bcc Ta: theory against experiment

Cohesive energy
- calculated, DFT (r2SCAN): 7.96 eV/atom
- calculated, DFT-PBE: 8.13 eV/atom
- calculated, r2SCAN+rVV10: 8.34 eV/atom
- expt.: 185 kcal/mol, or 8.02 eV per atom (298 K)
- expt.: 186.9 kcal/mol, or 8.105 eV per atom
- expt.: 8.1 eV per atom (bcc)

Young's modulus
- calculated, DFT-PBE: 177.1 GPa
- calculated, vdW-DF-cx: 181 GPa
- calculated, hybrid DFT (HSE06): 177.5 GPa
- calculated, TPSS: 206.5 GPa
- calculated, r2SCAN+D3: 187 GPa
- calculated, DFT (r2SCAN): 180 GPa
- calculated, r2SCAN+rVV10: 186 GPa
- calculated, r2SCAN+D4: 182 GPa
- calculated, optB86b-vdW: 175 GPa
- calculated, DFT (LDA): 190 GPa
- calculated, revPBE+D3: 202 GPa
- calculated, revPBE: 172.9 GPa
- calculated, SevenNet-0 (machine-learned potential): 31.84 GPa
- calculated, DFT-PBEsol: 189.8 GPa
- expt.: 186 GPa (bulk)
- expt.: 185 GPa (annealed)

Poisson's ratio
- calculated, DFT (r2SCAN): 0.352
- calculated, revPBE+D3: 0.34
- calculated, r2SCAN+rVV10: 0.349
- calculated, DFT-PBE: 0.349
- calculated, MACE-MPA-0 (machine-learned potential): 0.42
- calculated, DFT-PBEsol: 0.349
- calculated, CHGNet 0.3.0 (machine-learned potential): 0.434
- calculated, r2SCANh: 0.346
- calculated, revTPSS: 0.346
- calculated, optB86b-vdW: 0.358
- calculated, r2SCAN+D3: 0.35
- calculated, DFT (LDA): 0.354
- calculated, hybrid DFT (HSE06): 0.348
- calculated, PET-OMAD-S (machine-learned potential): 0.431
- expt.: 0.342 (bcc, 298 K)
- expt.: 0.35 (bcc, soft annealed)

Electron-phonon coupling
- calculated, Eliashberg theory (on r2SCAN's linear response, with PBEsol's spin-orbit correction): 1.02
- calculated, PBEsol + SOC: 0.95
- calculated, DFT (r2SCAN): 1.017
- calculated, DFT-PBEsol: 0.947
- expt.: 0.78 (inversion of superconducting tunnelling spectra)
- expt.: 0.65 (empirical value)

Resistivity at 300 K
- calculated, the Boltzmann equation for a metal (on r2SCAN's electron-phonon coupling, with PBEsol's spin-orbit correction): 14.95 μΩ cm
- calculated, DFT-PBEsol: 12.48 μΩ cm
- calculated, DFT (r2SCAN): 14.3 μΩ cm
- calculated, PBEsol + SOC: 13 μΩ cm
- expt.: 12.45 μΩ cm (bcc, 298 K)